Compound, Space group, lab value, Functional, Remark, Result
orthorhombic neptunium plutonium boride (NpPuB₈), Cmmm, -, r2SCAN, -, largest atomic moment 4.51 μB; magnetisation 0.00 T; size of the spin polarisation at Fermi level 0.0 %; lead of parallel spins over the best other order -121 meV per magnetic atom
cubic chromium tungsten fluoride (CrWF₆), Fm3̄m, -, r2SCAN+U, -, largest atomic moment 2.36 μB; magnetisation 0.00 T; lead of parallel spins over the best other order -102 meV per magnetic atom
tetragonal Fe-Rh compound FeRh₄, I4/m, -, r2SCAN, -, largest atomic moment 3.34 μB; magnetisation 0.00 T; size of the spin polarisation at Fermi level 0.0 %; lead of parallel spins over the best other order -44 meV per magnetic atom
CaRu2Si, R-3m, -, r2SCAN, -, largest atomic moment 0.71 μB; magnetisation 0.00 T; size of the spin polarisation at Fermi level 0.0 %; lead of parallel spins over the best other order -10 meV per magnetic atom
tetragonal potassium sodium iron oxide (K₂NaFeO₂), P4₂/mnm, -, r2SCAN, -, largest atomic moment 2.53 μB; magnetisation 0.00 T; lead of parallel spins over the best other order -8 meV per magnetic atom
orthorhombic potassium cobalt arsenide (K₂CoAs₂), Amm2, -, r2SCAN, -, largest atomic moment 1.24 μB; magnetisation 0.00 T; lead of parallel spins over the best other order -4 meV per magnetic atom
orthorhombic tungsten manganese boride (WMn₂B₄), Immm, -, PBE, -, largest atomic moment 1.67 μB; magnetisation 0.67 T; size of the spin polarisation at Fermi level 40 %; lead of parallel spins over the best other order 29 meV per magnetic atom
rhombohedral LaFeO₃ (lanthanum ferrite), R3̄c, "LaFeO3 (Pnma): ordered moment = 4.4 μB (for Fe, 110 K, neutron powder diffraction), saturation magnetisation = 0.008294 T (weak ferromagnetism of canted antiferromagnet)", PBEsol, -, largest atomic moment 2.36 μB; magnetisation 0.60 T; size of the spin polarisation at Fermi level 62 %; lead of parallel spins over the best other order 69 meV per magnetic atom
monoclinic KGeOsO₅, C2/c, -, r2SCAN, -, largest atomic moment 0.88 μB; magnetisation 0.22 T
fcc cobalt, -, "saturation magnetisation = 1.759 T (γ); Co (cubic close-packed (fcc), nanocrystalline, Fm-3m): ordered moment = 1.8 μB (film, 21.6 nm, for Co, 300 K, SQUID magnetometry)", PBE, -, largest atomic moment 1.72 μB; magnetisation 1.76 T; size of the spin polarisation at Fermi level 75 %; lead of parallel spins over the best other order 88 meV per magnetic atom
rhombohedral nickel manganese chloride (Ni₃MnCl₈), R3̄m, -, r2SCAN+U, the magnetic order is undecided, largest atomic moment 4.47 μB; magnetisation 0.00 T; lead of parallel spins over the best other order 0.0 meV per magnetic atom
tetragonal Sr-Cr-Bi compound SrCrBi, P4/nmm, -, r2SCAN, -, largest atomic moment 4.08 μB; magnetisation 0.00 T; size of the spin polarisation at Fermi level 0.0 %; lead of parallel spins over the best other order -282 meV per magnetic atom
tetragonal HfOCl₂F, P4₂/mmc, -, r2SCAN, -, largest atomic moment 0.55 μB; magnetisation 0.10 T; lead of parallel spins over the best other order 0.0 meV per magnetic atom
Rb2FeI4, P21, -, r2SCAN+U+rVV10, -, largest atomic moment 3.58 μB; magnetisation 0.00 T; lead of parallel spins over the best other order -1 meV per magnetic atom
rhombohedral Ni(OH)₃ (nickel(III) hydroxide), R3, -, r2SCAN+U+rVV10, -, largest atomic moment 1.60 μB; magnetisation 0.24 T; lead of parallel spins over the best other order 9 meV per magnetic atom
trigonal Eu₂NH₂, P3̄m1, -, r2SCAN, the magnetic order is undecided, largest atomic moment 6.34 μB; magnetisation 0.00 T; size of the spin polarisation at Fermi level 0.0 %; lead of parallel spins over the best other order -1 meV per magnetic atom